Simulation summary

Experimentally, CdP2 (Pna21) has a density of 4.19 g/cm³ (α, single crystal, directly measured density). Experimentally, CdP2 (P43212) has a band gap of 2.02 eV (single crystal, 293 K). With HSE06 hybrid DFT, we obtain for α-CdP2 a calculated minimum direct band gap of 2.42 eV, a theoretical density of 4.11 g/cm³ and a formation energy ΔEcp relative to the most competing phases of -58 meV atom⁻¹.